- MgMnGe (space group P4/nmm), [001] axis strained uniaxially by -0.75%: DFT-PBE volume 16.3 Å³/atom; vs measured: unstrained MgMnGe (P4/nmm): volume = 17.14 Å³/atom (diffraction)
- La2ZnTiO6 (space group R-3): DFT-r2SCAN (remark: doubtful) electron effective mass m* 2.20 m_e
- MnCo2Pd (space group P4mm): PET-OMat-S (machine-learned potential) lowest optical phonon frequency at Γ (imaginary shown as negative) 110.5 cm⁻¹
- Ge8SSe4Te3 (space group Pm), [010] axis strained uniaxially by +3%: rev-vdW-DF2 (remark: doubtful) electron effective mass m* 0.24 m_e
- Na3LiS4 (space group P-3m1), (0001) in-plane biaxial strain of -1.2%: HSE06@PBE computed minimum vertical band gap 2.352 eV
- cubic BaTiO3: DFT-r2SCAN volume 12.9 Å³/atom; vs measured: volume = 12.89 Å³/atom (diffraction)
- CaCu5-type LaCo5, [1-100] axis strained uniaxially by +1%: rVV10 total magnetic moment per atom 1.10 μB per atom; vs measured: unstrained LaCo5 (P6/mmm): saturation moment per atom = 1.21 μB
- RbAgI2 (space group P-3m1), keeping the RbAgBr2 lattice: DFT-PBE harmonic average of the effective mass of holes over crystal directions 0.739 m_e